Computed values

CuBS2 (R3c)
functional: HSE06, without spin-orbit coupling
calculated band gap in the photodiode: 2.29 eV

SrSeF (C2/m), (110) facet
functional: r2SCAN+U
remark: perhaps lowered by a distortion
surface energy: 0.36 J/m2

Ag3Zn2Ga (P-3m1)
functional: DFT-r2SCAN
shear modulus: 20 GPa
Young's modulus: 57 GPa

Ge2TeO6 (P-31m)
functional: r2SCAN+rVV10
density: 6.25 g/cm³
energy above competing phases: 105 meV/atom
cohesive energy: 4.59 eV/atom

half-Heusler MgPtSn, wavelength: 633, thickness: 10
functional: DFT-PBEsol
contrast of the reflectance between polarisations at 633 nm: 0 points
mean absorption of a small sphere in water from 400 to 700 nm: 35.5 μm² per μm³
mean absorption of a small sphere in water from 700 to 1350 nm: 2.2 μm² per μm³
mean ε2 of the transitions between bands from 800 to 2500 nm: 22.1

BaCdSiS4 (Ama2)
functional: r2SCAN+rVV10
static dielectric constant: 8.7

AsTeSe4 (C2/m)
functional: Ziman's formula (on r2SCAN's electron-phonon coupling, with PBEsol's spin-orbit correction)
rise of the phonon-limited resistivity with temperature at 300 K in r2SCAN, with any correction for spin-orbit coupling: 0.344 % per K

AlGeP (P3m1)
functional: DFT-r2SCAN
formation energy: -0.43 eV/atom

CuBe4O5 (P-4m2)
functional: r2SCAN+U
shear modulus: 83 GPa
Young's modulus: 220 GPa

Na3Ba2SrTi3Ta3O18 (P3m1)
functional: r2SCAN+rVV10
net magnetic moment: 0.00 μB/atom

ilmenite-type NiTiO3, (10-14) facet
functional: DFT-r2SCAN
ionization energy: 6.56 eV

Ca2Mg(CO3)3 (P-3c1)
functional: DFT-r2SCAN
electronic permittivity by r2SCAN: 2.65

EuTiO3 (Pm-3m)
functional: DFT-r2SCAN
shear modulus: 114 GPa
Young's modulus: 286 GPa
observed: Young's modulus 280 GPa (from the resonant ultrasound elastic moduli of Li et al.)

Ti2VMoC4 (P63/mmc), (20-21) facet
functional: DFT-r2SCAN
surface energy: 2.66 J/m2

Au6SnGe3Si6P12 (R3m), (11-20) surface
functional: DFT-r2SCAN
work function: 4.96 eV

Y2Mg2Ru (I4/mmm)
functional: isotropic Eliashberg theory in r2SCAN
superconducting temperature by isotropic Eliashberg theory: 0.0 K

sinoite (Si2ON2)
functional: DFT-HSE06
calculated band gap: 6.63 eV

ZnWNF5 (P4)
functional: r2SCANh
formation energy: -2.27 eV/atom

Zn7O6S (P63)
functional: DFT-r2SCAN
volume: 12.7 Å³/atom

AlGe2P (R3m), temperature: 300, grain: 20
functional: Boltzmann equation in PET-MAD, on a structure that the potential relaxed and DFT didn't
mean lattice thermal conductivity at 300 K by the Boltzmann equation in a learned potential: 42.81 W/(m K)
lattice thermal conductivity in its best direction at 300 K by the Boltzmann equation in a learned potential: 46.77 W/(m K)
lattice thermal conductivity in its worst direction at 300 K by the Boltzmann equation in a learned potential: 34.91 W/(m K)
ratio of the best direction's lattice thermal conductivity to the worst's at 300 K by the Boltzmann equation in a learned potential: 1.34
mean lattice thermal conductivity with one isotope of each element at 300 K by the Boltzmann equation in a learned potential: 46.90 W/(m K)
mean width of the phonons, as a share of their frequency, at 300 K by the Boltzmann equation in a learned potential: 0.39 %

Zr4Ni4Cu3In3Sn (R3m)
functional: DFT-HSE06
calculated band gap: 0.00 eV

PtSn3S8 (P4332)
functional: HSE06+D3
calculated least direct gap: 2.54 eV
density: 5.21 g/cm³
energy above competing phases: -1 meV/atom

In4Sn3 (R-3m)
functional: DFT-r2SCAN
spin polarisation of the current, negative for the minority spin: 0.00 %
lowest plasma frequency of any direction: 7.64 eV
highest plasma frequency of any direction: 8.73 eV
resistivity times mean free path: 9.3 10⁻¹⁶ Ω m²
resistivity times mean free path, along the best axis: 8.6 10⁻¹⁶ Ω m²
resistivity times mean free path, along the worst axis: 11.2 10⁻¹⁶ Ω m²

irarsite (IrAsS) (P213)
functional: r2SCAN+rVV10
volume: 16.2 Å³/atom

Sr2CaSn6N6 (R-3)
functional: DFT-r2SCAN
net magnetic moment: 0.00 μB/atom

Sr2Nd4Y2Bi4O6Te (I4mm)
functional: DFT-r2SCAN
width of the clear window above the lowest plasmon: 0.48 eV
width of the hyperbolic range of photon energy: 1.70 eV
chroma C*: 35
lightness L*: 49
redness a*: 33
yellowness b*: -10

MgB2Se4 (I-4)
functional: DD-r2SCANH with spin-orbit coupling
excess of the least direct gap over the band gap by DD-r2SCANH: 0.00 eV

GaAl3As4 (I-42m), temperature: 300
functional: Boltzmann equation in r2SCAN
mean lattice thermal conductivity in r2SCAN at 300 K: 47.1 W/(m K)
lattice thermal conductivity in its worst direction at 300 K by the Boltzmann equation in r2SCAN: 46.05 W/(m K)
ratio of the best direction's lattice thermal conductivity to the worst's at 300 K by the Boltzmann equation in r2SCAN: 1.04
mean width of the phonons, as a share of their frequency, at 300 K by the Boltzmann equation in r2SCAN: 0.31 %
share of the lattice thermal conductivity that is tunnelling between modes at 300 K by the Boltzmann equation in r2SCAN: 0.22 %

Lu2Mg3Ti2GeO12 (I41/acd)
functional: MPB, on r2SCAN with the gap of HSE06
shortest wavelength at which a waveguide's dispersion is anomalous: 588 nm

Re3C (R-3c)
functional: DFT-r2SCAN
density: 18.89 g/cm³
energy above competing phases: 250 meV/atom
cohesive energy: 7.37 eV/atom
states at Fermi level: 0.52 per eV per atom

ZnGaON (P3m1)
functional: DFT-HSE06
calculated band gap: 2.36 eV

KBaGeNbO6 (F-43m)
functional: DD-r2SCANH with spin-orbit coupling
calculated band gap: 5.12 eV